Computed values

- Ti₂NbGa₂ intermetallic (No. 127): r2SCAN C33 138.8 GPa, C44 102.6 GPa, Hill-averaged Poisson ratio 0.303, longitudinal acoustic velocity (polycrystalline average) 5.809 km s⁻¹, aggregate shear-wave velocity VS 3.089 km s⁻¹, Debye temperature ΘD from the average sound velocity 404.9 K
- CoGe (cobalt germanide) (No. 191): HSEsol volume per atom 12.9 Å^3/atom
- scheelite-type WCaO₄, +1% biaxial strain in the (100) plane: r2SCAN (remark: doubtful) harmonic mean of the directional hole effective masses 2.150 m_0
- Pb₃STeSe (No. 12), -1.2% biaxial strain in the (100) plane: PBEsol volume per atom 28.7 Å^3/atom
- SrNbO₃ (strontium niobium oxide) (No. 186), at 15 GPa: r2SCAN+rVV10+SOC volume per atom 12.5 Å^3/atom [experiment: SrNbO3 (Pnma) at ambient pressure: volume = 13.07 Å³/atom (diffraction)]
- cubic double perovskite NbAlSr₂O₆, +0.75% biaxial strain in the (111) plane: HISS calculated band gap 5.36 eV
- SrCaPt₂O₆ (strontium calcium platinum oxide) (No. 12): HSE06 volume per atom 11.8 Å^3/atom
- La₂Co₄MgZn intermetallic (No. 38): PBEsol density ρ 6.593 g/cc, mean NN distance 2.541 Å, a 3.955 Å, b-axis lattice constant 6.480 Å, length of lattice vector c 11.86 Å, mean distance between the lanthanum site and the 14 closest atoms 3.335 Å